{"formula": "GeSiO4", "sg": "P-421m", "case": "(100) surface, 6.5 Å film", "xc": "GGA-PBEsol", "computed Eg [eV]": 3.0}
{"formula": "Sb2Se3", "case": "sheet", "xc": "optB88-vdW", "computed Eg [eV]": 0.6}
{"formula": "In3Ga2P3As2", "sg": "Cm", "xc": "r²SCAN", "computed Eg [eV]": 0.6}
{"formula": "3R-MoSSe", "expt.": "MoSSe (P3m1): optical gap 1.78 eV (film, 1 layer, 0 K, photoluminescence of the neutral exciton)", "xc": "LDA", "computed Eg [eV]": 0.6}